Task: estimate the HSE06 hybrid DFT result for RuTe2 (space group Pa-3).
Answer: calculated smallest direct gap 0.99 eV

Task: estimate the HSE06 hybrid DFT result for BaZn3V2O8(OH)2 (space group #166).
Answer: calculated smallest direct gap 4.84 eV

Q: What does r2SCAN meta-GGA give for LiMn2CuP2 (space group #93)?
A: The calculated smallest direct gap is 0.68 eV.

Q: What does HSE06 hybrid DFT give for BaCu2Se2 (space group I4/mmm)?
A: The calculated smallest direct gap is 1.22 eV.
When BaCu2Se2 (Pnma) is measured, the band gap is 1.63 eV (diffuse reflectance).

Task: estimate the HSEsol result for CuPS (space group #8).
Answer: calculated smallest direct gap 1.03 eV, calculated density 3.85 g/cm3 and decomposition energy ΔEd (compound minus competing phases) 61 meV/atom

Q: What does HSE06 hybrid DFT give for RbCa2InBr6 (space group Pmn21)?
A: The calculated smallest direct gap is 4.44 eV.

Q: What does HSE06 hybrid DFT give for MgPt2O4 (space group #80)?
A: The calculated smallest direct gap is 0.43 eV.

Q: What does HSE06 hybrid DFT give for RbCu2AuTe2 (space group #12)?
A: The calculated smallest direct gap is 0.91 eV.